Simulation summary

ordered Mg$_{0.5}$Cd$_{0.25}$Zn$_{0.25}$O in Pm, (001) in-plane biaxial strain of -0.8%
functional: DFT-PBEsol
atomic volume: 13 Å³ per atom

beta-quartz SiO$_{2}$
functional: non-SCC DFTB (tight binding)
atomic volume: 13 Å³ per atom
observed: volume = 13.23 Å³/atom (diffraction)

Cd$_{3}$B$_{2}$Ge$_{3}$C$_{2}$ in P$\bar{6}$m2
functional: DFT-PBE
atomic volume: 16 Å³ per atom

Mg2HfZrO6 in P4/mmm
functional: DFT (LDA)
atomic volume: 13 Å³ per atom

ordered AlP$_{0.25}$As$_{0.75}$ in Pc
functional: GFN1-xTB (tight binding)
atomic volume: 22 Å³ per atom

Al$_{2}$Ni in P$\bar{3}$m1, (0001) in-plane biaxial strain of +1%
functional: MS2
atomic volume: 14 Å³ per atom

PtSeTe in P3m1, external pressure of 1.5 GPa
functional: rVV10
atomic volume: 23 Å³ per atom

NiRe$_{3}$La$_{5}$O$_{16}$ in P$\bar{1}$
functional: PBE+U
atomic volume: 13 Å³ per atom
observed: volume = 12.87 Å³/atom (diffraction)

chalcopyrite SnCdAs$_{2}$
functional: PBE+D2
atomic volume: 28 Å³ per atom

ScLuO$_{2}$Br$_{2}$ in P4mm
functional: SevenNet-l3i5+D3(BJ) (machine-learned potential)
atomic volume: 19 Å³ per atom

TaGaC$_{2}$ in P6$_{3}$mc
functional: DFT-PBE
atomic volume: 14 Å³ per atom

Zn$_{3}$Cd$_{2}$MgO$_{6}$ in Cm
functional: PET-OMat-S+D3(BJ) (machine-learned potential)
atomic volume: 13 Å³ per atom

Nb$_{2}$Ta$_{2}$CN$_{3}$ in I4/mmm, (001) in-plane biaxial strain of +1.5%
functional: DFT (r2SCAN)
atomic volume: 11 Å³ per atom

Hf3Nb3C2N4 in C2/m
functional: DFT-PBEsol
atomic volume: 11 Å³ per atom

RbZnNiF6 in Imma
functional: PBE+U
atomic volume: 15 Å³ per atom

NbTi3Ge4Si4 in C2
functional: PET-OMat-S (machine-learned potential)
atomic volume: 15 Å³ per atom

CoRu in R$\bar{3}$m
functional: revPBE
atomic volume: 13 Å³ per atom

ordered Sn$_{0.25}$Ge$_{0.125}$Si$_{0.625}$ in Cmm2
functional: PET-OMat-S (machine-learned potential)
atomic volume: 24 Å³ per atom

TiSnO$_{4}$ in F$\bar{4}$3m
functional: MACE-MPA-0 (machine-learned potential)
atomic volume: 27 Å³ per atom

hcp Rh
functional: DFT-PBE
atomic volume: 14 Å³ per atom
observed: Rh (Fm-3m): volume = 13.75 Å³/atom (diffraction)

FeZnCsF$_{6}$ in Imma
functional: PBE+U
atomic volume: 17 Å³ per atom

AsTe in P63/mmc, started as wurtzite
functional: DFT-PBE
atomic volume: 32 Å³ per atom

rock-salt GeSe, external pressure of 3 GPa
functional: DFT (r2SCAN)
atomic volume: 21 Å³ per atom
observed: GeSe (Pnma) at ambient pressure: volume = 22.57 Å³/atom (diffraction)

SnIn$_{3}$Ag$_{3}$Sb in Pm, (010) in-plane biaxial strain of +2.4%
functional: PET-OMAD-S (machine-learned potential)
atomic volume: 23 Å³ per atom